Calculated properties

With r2SCAN, we obtain for Ga2 Se2 Te1 (I41md, No. 109) an a-axis length of 7.344 Å and a lattice parameter c of 10.82 Å. Experiment gives it a = 7.261, c = 10.72 Å (diffraction).
Calculations on Y replacing Ta (YTa) in N5 Ta4 (I4/m, No. 87) (1 of 16 replaced) with r2SCAN yield an a-axis length of 6.929 Å, a lattice parameter c of 4.271 Å, an average distance from the dopant site to its 6 nearest neighbors of 2.264 Å and a change in average atomic volume of 2.042 %.
Calculations on Ge replacing Mo (GeMo) in beta-MoSi2 (P6222, No. 180) (1 of 9 replaced) with r2SCAN yield an a-axis length of 4.633 Å, a lattice parameter c of 6.565 Å and a change in average atomic volume of 2.065 %.
With r2SCAN+D3(BJ), we obtain for P substituting for S (site 3 of 3) in TaMo3S6Se2 (P-6m2) (1 in 18) an a-axis length of 3.245 Å, a lattice parameter c of 24.74 Å, an average distance from the dopant site to its 3 nearest neighbors of 2.420 Å and a change in average atomic volume of -0.403 %.
Calculations on Si substituting for B (site 3 of 4) in Al4B4N7P (Pm) (25% Si) with r2SCAN yield an a-axis length of 6.122 Å, a lattice constant b of 2.747 Å, a lattice parameter c of 9.469 Å, an average distance from the dopant site to its 3 nearest neighbors of 1.808 Å and a change in average atomic volume of 8.306 %.
Calculations on MgCdHf2Bi2 (Cmcm) with r2SCAN (remark: doubtful: the k-mesh, or the interpolation on it, may be too coarse) yield an a-axis length of 6.291 Å and a lattice constant b of 14.88 Å.
Calculations on Au replacing Ru (AuRu) (site 2 of 3) in Al6 Ni1 Ru5 (P4/mmm, No. 123) (1 of 20 replaced) with r2SCAN yield an a-axis length of 2.985 Å, a lattice parameter c of 17.66 Å, an average distance from the dopant site to its 8 nearest neighbors of 2.682 Å and a change in average atomic volume of 0.540 %.
With r2SCAN, we obtain for Ag replacing Ti (AgTi) (6-fold site) in η-Ti4Cu2O (1 of 16 replaced) an a-axis length of 11.41 Å, an average distance from the dopant site to its 6 nearest neighbors of 2.506 Å and a change in average atomic volume of 0.531 %.
With r2SCAN, we obtain for Pd substituting for Cu (site 1 of 2) in Cu3PS4 (Pmn21) (1 in 12) an a-axis length of 7.321 Å, a lattice constant b of 6.237 Å, a lattice parameter c of 6.068 Å, an average distance from the dopant site to its 4 nearest neighbors of 2.402 Å and a change in average atomic volume of 1.029 %.
With r2SCAN+rVV10, we obtain for Bi replacing Te (BiTe) in Ge4 S2 Se1 Te1 (Cc, No. 9) (1 of 4 replaced) an a-axis length of 7.634 Å, a lattice constant b of 22.52 Å, a lattice parameter c of 5.897 Å, an average distance from the dopant site to its 3 nearest neighbors of 2.824 Å and a change in average atomic volume of 0.472 %.
Calculations on Sc6In2N (Fm-3m) with r2SCAN yield an a-axis length of 9.002 Å, a ρ of 4.674 g/cm3, a mean NN distance of 2.414 Å and a minimum interatomic distance of 2.195 Å.
With rVV10, we obtain for Ba1 I6 Pb2 (R-3m, No. 166) an a-axis length of 4.774 Å and a lattice parameter c of 61.81 Å.